First-principles data

We ran LDA on C<sub>22</sub>H<sub>24</sub>S<sub>4</sub> [#2] (remark: doubtful) and found that its m<sub>e</sub>* is 7.02 m_e.
We ran optB86b-vdW on Hg<sub>2</sub>Zn<sub>5</sub>S<sub>7</sub> [#119] and found that its calculated bandgap energy is 0.80 eV.
We ran PET-MAD-S 1.6 (machine-learned potential) on Mg<sub>2</sub>HgSe<sub>2</sub>Te [#36] and found that its K<sub>0</sub> is 43 GPa.
We ran GGA-PBEsol on NbCu2 [P6/mmm] and found that its heat of formation is -0.03 eV/atom.
We ran GGA-PBEsol on CoPtAl2 [P21] (+1.5% uniaxial strain along [100]) and found that its electronic DOS in a window of about ±0.2 eV centered on the Fermi energy is 0.653 states/eV per atom, its DOS spin polarization near E<sub>F</sub> is -19.76 %, its maximum site-projected spin moment is 0.594 Bohr magnetons, its E(ε) − E(0) is 1.804 meV atom⁻¹ and its uniaxial stress σ (positive in tension) is 2.947 GPa.
When Cu4In2Al2S6TeSe [P1] (at 1 GPa) is calculated with r²SCAN, the calculated minimum vertical band gap is 1.006 eV.
We ran HSE on CdP2 [Pna21] (at 1 GPa) and found that its cell parameter a is 9.900 Å, its lattice parameter b is 5.408 Å, its c-axis lattice parameter is 5.169 Å, its ρ<sub>calc</sub> is 4.184 g/cc, its mean distance to the closest neighbouring atom is 2.287 Å and its smallest first-neighbour distance of phosphorus is 2.158 Å. As measured, CdP2 (Pna21) has a = 9.9, b = 5.408, c = 5.171 Å (diffraction, on the paper's own axes). As measured, CdP2 (α, Pna21) at ambient pressure has a density of 4.19 g/cm³ (single crystal, directly measured density).
When 1T-Nb<sub>2</sub>CS<sub>2</sub> (P = 0.5 GPa) is calculated with BEEF-vdW, the electronic DOS in a window of about ±0.2 eV centered on the Fermi energy is 0.307 states/eV per atom.
We ran r²SCAN on MgHCl [#194] (ε<sub>biax</sub> = +2.25% in the (11-20) plane, all other strains zero) and found that its mean distance to the closest neighbouring atom is 2.057 Å, its smallest first-neighbour distance of hydrogen is 1.812 Å and its maximum distance from H to its first-shell neighbors is 1.812 Å.
We ran HLE16 on RbHg2ScTe4 [I222] and found that its m<sub>e</sub>* is 1.17 m_e.
We ran rev-vdW-DF2 on GaBr<sub>2</sub>I [#12] (P = 2 GPa) and found that its volume is 32.2 Å3/atom.
When TaAg6Sb [P4/mmm] is calculated with HSE (remark: doubtful: it relaxed to a cell whose proportions differ from the given one's by over 8%), the K<sub>0</sub> is 101 GPa.
When Sr<sub>3</sub>MoO<sub>6</sub> [#12] is calculated with HSE, the volume is 14.8 Å3/atom.
When Hg<sub>3</sub>GeO<sub>4</sub> [#1] (ε<sub>biax</sub> = +1.5% in the (100) plane, all other strains zero) is calculated with rev-vdW-DF2, the m<sub>e</sub>* is 0.60 m_e.
When TiO<sub>2</sub>(B) is calculated with GFN1-xTB (tight binding) (remark: doubtful), the m<sub>e</sub>* is 2.44 m_e. In experiments on TiO2 (anatase, I41/amd), the electron mass is 1 m_e (single crystal).
We ran PBEsol+DMFT on Na<sub>2</sub>SrMnP<sub>2</sub>O<sub>8</sub> [#164] and found that its maximum dynamically screened moment of a d shell in the paramagnetic state is 4.848 Bohr magnetons and its largest instantaneous d-shell magnetic moment is 4.863 Bohr magnetons.
We ran PET-OMat-S (machine-learned potential) on Sr<sub>4</sub>BaS<sub>5</sub> [#139] and found that its lowest optical phonon frequency at Γ (imaginary shown as negative) is 46.82 cm⁻¹.
We ran LDA on SrBaTiVO<sub>6</sub> [#216] (in the SrBaZrVO<sub>6</sub> lattice) and found that its electronic DOS in a window of about ±0.2 eV centered on the Fermi energy is 0.352 states/eV per atom, its DOS spin polarization near E<sub>F</sub> is 46.47 % and its maximum site-projected spin moment is 0.648 Bohr magnetons.
We ran GGA-PBEsol on Ti3VMoC5 [Cm] and found that its electronic DOS in a window of about ±0.2 eV centered on the Fermi energy is 0.329 states/eV per atom.
When MgLaLuO4 [Aem2] is calculated with SCAN, the m<sub>e</sub>* is 1.21 m_e.
When GaAl2P3 [P3m1] (+1.6% uniaxial strain along [0001]) is calculated with r²SCAN, the E(ε) − E(0) is 2.585 meV atom⁻¹ and the uniaxial stress σ (positive in tension) is 2.586 GPa.
When ZnGaAlSe3Te [P1] is calculated with GGA-PBEsol, the calculated minimum vertical band gap is 1.549 eV.
When ZrTa<sub>3</sub>C<sub>4</sub> [#221] (in the Ta<sub>3</sub>MoC<sub>4</sub> lattice) is calculated with r²SCAN, the calculated bandgap energy is 0.00 eV.
When ilmenite-type ZnSiO<sub>3</sub> (ε<sub>biax</sub> = +2% in the (10-10) plane, all other strains zero) is calculated with PBEsol+D3 (remark: doubtful), the reciprocal of the direction-averaged inverse hole effective mass is 1.775 m_e.